Computed values

Formula	Space group	System	Theory	Remark	Result	measured
Hg5Se2Te3	Cm	-	PBE	-	mean atomic volume 34.3 Å3/atom	-
Mg3ZnS4	Pm-3m	-	PBE	without LO-TO splitting	ω_max(Γ) 299 cm⁻¹	-
GeBi3InSe7	P3m1	-	r2SCAN+rVV10	-	harmonic mean of the directional hole effective masses 0.480 m_0	-
MnP-type iron(III) phosphide	-	-3% biaxial strain in the (010) plane	PBE	-	net magnetic moment μ 0.00 μ_B/atom	-
InAlN2	P3m1	+2% uniaxial strain along [0001]	GLLB-SC	-	calculated energy gap 1.68 eV	Al0.5In0.5N (alloy, wurtzite, P63mc): optical gap = 2.56 eV (film, sputtered on sapphire, degenerate n-type 10^20-10^21 cm-3, Burstein-Moss shifted)
tetragonal Mn3Ga	-	+3% uniaxial strain along [100]	PBEsol	-	length of lattice vector c 6.953 Å; ρ_calc 8.050 g/cm^3; ⟨d_NN⟩ 2.501 Å; shortest center-to-vertex distance in the Mn coordination polyhedron 2.491 Å; longest Mn–X distance (X = first-shell neighbor) 2.641 Å; average lateral strain -1.315 %	unstrained Mn3Ga (I4/mmm): a = 3.909, c = 7.098 Å (300 K, powder XRD); unstrained Mn3Ga (tetragonal, I4/mmm): density = 7184 kg/m³ (300 K, from X-ray cell)
EuRhAs2	Pnma	-	PBE+U	-	largest single-site spin moment (m_max) 6.720 μB	-
ScCu2InO4	C2/m	+2% biaxial strain in the (010) plane	MACE-MPA-0 (machine-learned potential)	-	strain-induced change in total energy 8.127 meV/atom; half-trace of the in-plane stress tensor (compression negative) 4.674 GPa	-
CuPt-ordered GaAlAs2	R3m	+2.4% biaxial strain in the (0001) plane	SCAN	-	strain-induced change in total energy 13.37 meV/atom; half-trace of the in-plane stress tensor (compression negative) 3.805 GPa	-
Hf2ZrSe6	P-3m1	-0.8% biaxial strain in the (0001) plane	PBE+D3(BJ)	-	strain-induced change in total energy 1.456 meV/atom; half-trace of the in-plane stress tensor (compression negative) -1.157 GPa	-
Nb5VN3	Cm	+1.5% biaxial strain in the (001) plane	LDA	-	calculated energy gap 0.00 eV	-
TaMo	Pm-3m	on the lattice of WMo	PBE	-	elastic stiffness constant C44 84.59 GPa; Poisson's ratio (Voigt–Reuss–Hill average) 0.342; longitudinal wave speed c_L in a polycrystal 5.403 km/s; polycrystalline shear wave velocity 2.649 km/s; θ_D from the mean sound velocity 351.7 K	-